Calculated properties

tetrataenite (NiFe), +2% uniaxial strain along [001] by MACE-MPA-0 (machine-learned potential) → mean atomic volume 11.5 A^3/atom [measured: unstrained NiFe (P4/mmm): volume 11.49 Å³/atom (diffraction)]
Ti2Nb3CrN6 (Cm) by PET-OMat-S (machine-learned potential) → Hill shear modulus 108.9 GPa, E_Hill 286.7 GPa
Sr2MoNbO6 (P4/mmm, no. 123) by PBEsol+U → mean density of states in a window of roughly ±0.2 eV centred on EF 0.225 states/eV per atom
diamond cubic silicon by PBEsol → computed E_gap 0.46 eV [measured: band gap 1.1 eV (crystalline)]
Zn2SeTe (P3m1), +2% uniaxial strain along [0001] by PBE → wavenumber of the lowest-lying optical phonon at the Brillouin zone centre (negative if imaginary) 45.72 1/cm
As3AlB2N6 (Amm2, no. 38) by rev-vdW-DF2 → mean atomic volume 13.6 A^3/atom
MgSnGe2Sb4 (Cm, no. 8) by PET-MAD-S 1.6 (machine-learned potential) → mean atomic volume 26.4 A^3/atom
potassium tellurite (P-3, no. 147) by PBEsol → mean atomic volume 19.9 A^3/atom [measured: volume 20.11 Å³/atom (diffraction)]
SbGa3PAs3 (Pm, no. 6) by PBEsol → formation energy per atom -0.10 eV/atom
Cs2SnGeBr6 (P4/mmm, no. 123), +2.25% shear strain between [100] and [001] by LDA → computed E_gap 0.00 eV [measured: unstrained Cs2SnGeBr6 (alloy, Pm-3m): band gap 1.9 eV (diffuse reflectance)]
HfTi2N3 (P21/m, no. 11) by SevenNet-l3i5 (machine-learned potential) → bulk modulus B 267 GPa
LiMg2Pt (Fm-3m) by PBE → mean density of states in a window of roughly ±0.2 eV centred on EF 0.373 states/eV per atom, mean carrier speed at the Fermi energy 8.113 10⁵ m/s, Hill shear modulus 36.67 GPa, E_Hill 94.07 GPa, elastic stiffness coefficient c11 98.46 GPa, elastic stiffness coefficient c12 58.96 GPa
W2S3Se (P3m1, no. 156) by GFN1-xTB (tight binding) → bulk modulus B 62 GPa
GaB3P2Sb2 (R3m, no. 160) by SevenNet-l3i5 (machine-learned potential) → mean atomic volume 16.8 A^3/atom
InAl2P2As (Imm2, no. 44) by PBEsol → formation energy per atom -0.41 eV/atom
AuIn (Pm-3m, no. 221) by PET-OMAD-S (machine-learned potential) → formation energy per atom -0.08 eV/atom [measured: AuIn (phase not stated): formation enthalpy -10.8 kcal/mol, or -0.234 eV/atom (298.15 K)]